Calculated properties

[r2SCAN] BeNi7C32O32 (space group R3): r2SCAN high-frequency relative permittivity = 2.64
[r2SCAN] Y3CoO6 (space group R-3): volume per atom = 13.0 A^3/atom
[r2SCAN+rVV10] half-Heusler TiPdSn (space group F-43m): crystallographic density Dx = 7.80 g/cc, decomposition energy (negative if stable) = -83 meV atom⁻¹, cohesive energy of the solid = 4.92 eV atom⁻¹
[r2SCAN] Ta2NbS6 (space group C2/m): elongation of the Wulff shape = 1.01, largest {hkl} Wulff area fraction = 79 %
[r2SCANh] Li16Tl15CuZn16S32 (space group P1): calculated electronic band gap = 2.74 eV
[r2SCAN] Gd3AuO6 (space group P-1): bulk modulus B0 = 145 GPa
[r2SCAN with spin-orbit coupling] ordered MgSn0.5Ge0.5P2 (space group I-4): valley splitting energy at the top of the valence band with the r2SCAN meta-GGA = 0.000 meV
[r2SCAN+rVV10] calcite-type ZnCO3: bulk modulus B0 = 142 GPa [lab value: bulk modulus 124 GPa (compression equation of state)]